DFT results

1. BaTiO3 (No. 63): r²SCAN modulus of rigidity 30 GPa, E 80 GPa [experimental value: BaTiO3 (P4mm): Young's modulus = 110 GPa (298 K, poled ceramic); BaTiO3 (tetragonal, P4mm): shear modulus = 67 GPa (polycrystal, 293 K, isotropic average from single-crystal data)]
2. Ni24Zn8N7 (No. 221): r²SCAN average volume per atom 10.4 Å³ per atom
3. Zn4Ti3Ge3O16 (P1), (-111) surface: r²SCAN (remark: may be polar) surface energy per unit area 1.15 J m⁻²
4. Y5Ni2Sn (No. 140): r²SCAN site magnetic moment (max.) 0.04 μ_B, saturation magnetisation μ_0M_s 0.02 T
5. Ni4VW3O16 (P2): r²SCAN formation energy -1.94 eV/atom
6. BeSO4 (No. 148): r2SCAN+rVV10 bulk modulus 30 GPa
7. TiSi2O6 (No. 15): r2SCANh theoretical electronic band gap 4.88 eV
8. MgZnGa2Al2Te2Se6 (No. 5): HSE06 theoretical direct gap Eg^dir 2.62 eV, theoretical band gap with SOC 2.46 eV
9. Mn6ZnB6 (No. 65): GGA-PBEsol average volume per atom 8.4 Å³ per atom
10. K3SbO (No. 8), (20-1)-oriented surface: r2SCAN+rVV10 surface energy per unit area 0.31 J m⁻²
11. CaPtTeO6 (P312): HSE06 theoretical direct gap Eg^dir 4.29 eV
12. Sc7HfAg4Ga4 (P-43m): r²SCAN net magnetic moment μ 0.11 μB per atom
13. LiMgCd2BeInS6 (No. 10): G₀W₀@r2SCAN theoretical G0W0 band gap 3.36 eV
14. Al (P-3m1), no spin: r²SCAN crystal density 2.37 g/cm³, crystal binding energy relative to isolated atoms 3.49 eV/atom, DOS at EF 0.343 per eV per atom [experimental value: Al (Fm-3m): cohesive energy = 78 kcal/mol (298 K); Al (cubic, Fm-3m): density = 2.7 g/cm³ (293 K)]
15. CoCd3 (No. 139): r2SCAN+rVV10 net magnetic moment μ 0.00 μB per atom
16. MgAl2GeO6 (R3), F on O's site: the study of a defect in HSE06 (on r2SCAN's structures) EC − ED of the dopant (HSE06) 0.91 eV, HSE06 defect acceptor level above the VBM 5.19 eV, deepest defect energy level above the VBM or below the CBM, whichever is closer (DFT-HSE06) 0.91 eV
17. YSbI6 (No. 146): the study of doping limits (r2SCAN+rVV10, against HSE06's band edges) VBM-referenced Fermi energy at the hole-doping limit 0.12 eV, n-type pinning energy below the CBM 1.23 eV
18. Fe3Pt (Pm-3n), (211) surface: r2SCAN+rVV10 surface energy per unit area 2.61 J m⁻²
19. K2CuVTe4 (No. 70), (012)-oriented surface: r2SCAN+rVV10 surface energy per unit area 0.24 J m⁻²
20. Ba8Ru7O24 (No. 164): r²SCAN modulus of rigidity 52 GPa, E 134 GPa
21. ordered Ge0.5Si0.5 (No. 187), (11-22)-oriented surface: r2SCAN+rVV10 surface energy per unit area 1.42 J m⁻²
22. NiCu2Al3 (P-3m1), interstitial H: revTPSS (remark: in a cell of 18 atoms) binding energy of an extra hydrogen atom to the host lattice -1.23 eV, relaxation volume of one H interstitial 4.4 Å³
23. NiSb2O6 (P42/mnm): HSE06 site magnetic moment (max.) 1.73 μ_B, saturation magnetisation μ_0M_s 0.00 T, energy of the lowest non-ferromagnetic order relative to the ferromagnetic state -5 meV per magnetic atom [experimental value: ordered moment = 1.6 μB (for Ni, 1.5 K, neutron powder diffraction)]
24. Hg2Zr8N7 (No. 164): r²SCAN average surface energy γ_avg of the Wulff particle 1.35 J m⁻², Wulff area ratio A_{hkl}/A_total for the dominant form 54 %, degree of flatness of the equilibrium particle shape 1.82, degree of elongation of the equilibrium particle shape 1, formation energy at a particle size of 5 nm -1.457 eV/atom